Computed values

formula; space group; theory; volume [Å³/atom]; measured
ordered Cd0.4Zn0.6S0.6Se0.4; Imm2, #44; Stillinger-Weber (force field); 23; -
Ga2AlTl3Se4Te2; Cm, #8; PET-OMAD-S+D3(BJ) (machine-learned potential); 28; -
NbHf2Ge2; P4/mbm, #127; PET-OMat-S (machine-learned potential); 18; -
ordered In0.2Ga0.6Al0.2As0.6Sb0.4; Cm, #8; PBEsol; 26; -
RhAgCu5Al; Pmm2; PBEsol; 13; -
CoNb3Hf3Sb2; P-62m, #189; r2SCAN; 19; -
InAl4P4As; Imm2; r2SCAN; 22; -
InCuPt2; P4/mmm, #123; WC; 15; -
D03 Fe3Si; -; SevenNet-0 (machine-learned potential); 11; volume 11.24 Å³/atom (diffraction)
Cs4HF2Br; Pmmm, #47; PET-MAD-S 1.6 (machine-learned potential); 34; -
MoP; I41md, #109; r2SCAN+SOC; 14; MoP (P-6m2): volume 14.35 Å³/atom (diffraction)
PbTe2; Pa-3, #205; r2SCAN+rVV10; 38; -
SnAuPt4; P21/m, #11; SevenNet-l3i5 (machine-learned potential); 17; -
B4AsP3; P-43m; r2SCAN; 12; -
SnSSe; Pmc21, #26; LDA; 23; -
MnCoS3; P21/m, #11; PBEsol; 14; -